{"compound": "Na2LiCaCuMo3O12", "space_group": "Ibca", "method": "HSE06", "theoretical VBM–CBM gap [eV]": 2.4}
{"compound": "ilmenite-type MgSnO3", "space_group": "R-3", "method": "HSE06", "theoretical VBM–CBM gap [eV]": 4.5, "expt.": "MgSnO3 (phase not stated): optical gap 3.38 eV (film, direct allowed, spray-deposited from 1:1 Mg:Sn solution, annealed at 500 C, Tauc plot)"}
{"compound": "KY2PS2", "space_group": "P-3m1", "method": "r2SCANh", "theoretical VBM–CBM gap [eV]": 1.7}
{"compound": "clinopyroxene zinc metasilicate", "method": "DD-RSH-CAM with spin-orbit coupling", "theoretical VBM–CBM gap [eV]": 7.8}
{"compound": "B8 Nb7 O32 Tc1", "space_group": "I-42m", "method": "r2SCANh", "theoretical VBM–CBM gap [eV]": 2.2}
{"compound": "lithium molybdenum sulfide (Li2Mo3S4)", "space_group": "P1", "method": "r2SCANh", "theoretical VBM–CBM gap [eV]": 2.2}
{"compound": "copper tantalum oxide (CuTaO3)", "space_group": "R-3c", "method": "HSE06", "theoretical VBM–CBM gap [eV]": 2.1, "expt.": "band gap 2.23 eV (powder, diffuse reflectance)"}
{"compound": "S1 Sb2 Sr4", "space_group": "I-42d", "method": "HSE06", "theoretical VBM–CBM gap [eV]": 1.6}
{"compound": "Rb2ZnSnO4", "space_group": "C2221", "method": "r2SCAN", "theoretical VBM–CBM gap [eV]": 2.5}
{"compound": "Fe7Rh2Al", "space_group": "P4/mmm", "method": "r2SCAN", "theoretical VBM–CBM gap [eV]": 0.0}
{"compound": "rubidium gadolinium scandium oxide (Rb2GdScO4)", "space_group": "P2/c", "method": "r2SCAN", "theoretical VBM–CBM gap [eV]": 3.6}
{"compound": "barium lead sulfide (BaPbS2)", "space_group": "R-3m", "method": "HSE06", "theoretical VBM–CBM gap [eV]": 2.5}
{"compound": "K-Cu-Au compound KCu2Au3", "space_group": "P6/mmm", "method": "r2SCAN+rVV10", "theoretical VBM–CBM gap [eV]": 0.0}
{"compound": "magnesium scandium rhenium nitride (MgScReN4)", "space_group": "Imma", "method": "HSE06", "theoretical VBM–CBM gap [eV]": 2.6}
{"compound": "I8 In6 Mg3 Sn1 Te6", "space_group": "P3m1", "method": "HSE06", "theoretical VBM–CBM gap [eV]": 1.5}
{"compound": "IrTaO4", "space_group": "I41md", "method": "HSE06", "theoretical VBM–CBM gap [eV]": 2.5}
{"compound": "gallium orthotantalate (GaTaO4)", "space_group": "C2/m", "method": "HSE06", "theoretical VBM–CBM gap [eV]": 5.8, "expt.": "GaTaO4 (P2/c): band gap 4.61 eV (powder, diffuse reflectance)"}
{"compound": "Sr2ZnTiO5", "space_group": "Ima2", "method": "r2SCAN", "theoretical VBM–CBM gap [eV]": 2.1}
{"compound": "ZnBeS2", "space_group": "Pmc21", "method": "HSE06", "theoretical VBM–CBM gap [eV]": 4.4}
{"compound": "Cs1 O1 Sc2 Se1 Te1", "space_group": "P4mm", "method": "r2SCAN", "theoretical VBM–CBM gap [eV]": 0.0}
{"compound": "Ti-Ni-Rh compound TiNi2Rh", "space_group": "P4/mmm", "method": "r2SCAN", "theoretical VBM–CBM gap [eV]": 0.0}
{"compound": "As1 Eu1 Mn2 N1", "space_group": "Cmcm", "method": "r2SCAN", "theoretical VBM–CBM gap [eV]": 0.0}
{"compound": "Fe2VAl", "space_group": "F-43m", "method": "r2SCAN", "theoretical VBM–CBM gap [eV]": 0.0}
{"compound": "magnesium vanadium nitride (Mg2VN3)", "space_group": "Cmc21", "method": "HSE06", "theoretical VBM–CBM gap [eV]": 3.0}
{"compound": "Ba1 N4 Si2 Sr1", "space_group": "Cmc21", "method": "r2SCAN+rVV10", "theoretical VBM–CBM gap [eV]": 3.4}
{"compound": "Sr7CuSn8O24", "space_group": "P4mm", "method": "r2SCANh", "theoretical VBM–CBM gap [eV]": 2.8}
{"compound": "CuPN2", "space_group": "I-42d", "method": "DD-r2SCANH with spin-orbit coupling", "theoretical VBM–CBM gap [eV]": 3.5}
{"compound": "Y3AlThGe3O14", "space_group": "R-3m", "method": "r2SCAN", "theoretical VBM–CBM gap [eV]": 4.3}
{"compound": "TiSi2N4", "space_group": "R-3m", "method": "HSE06", "theoretical VBM–CBM gap [eV]": 1.9}
{"compound": "CsPrBr4", "space_group": "P4/nbm", "method": "HSE06", "remark": "4f levels left out", "theoretical VBM–CBM gap [eV]": 3.8}
{"compound": "lead gallium fluoride (PbGaF7)", "space_group": "Imma", "method": "DD-r2SCANH with spin-orbit coupling", "theoretical VBM–CBM gap [eV]": 8.2}
{"compound": "FrMgSb", "space_group": "P63/mmc", "method": "r2SCAN", "theoretical VBM–CBM gap [eV]": 0.9}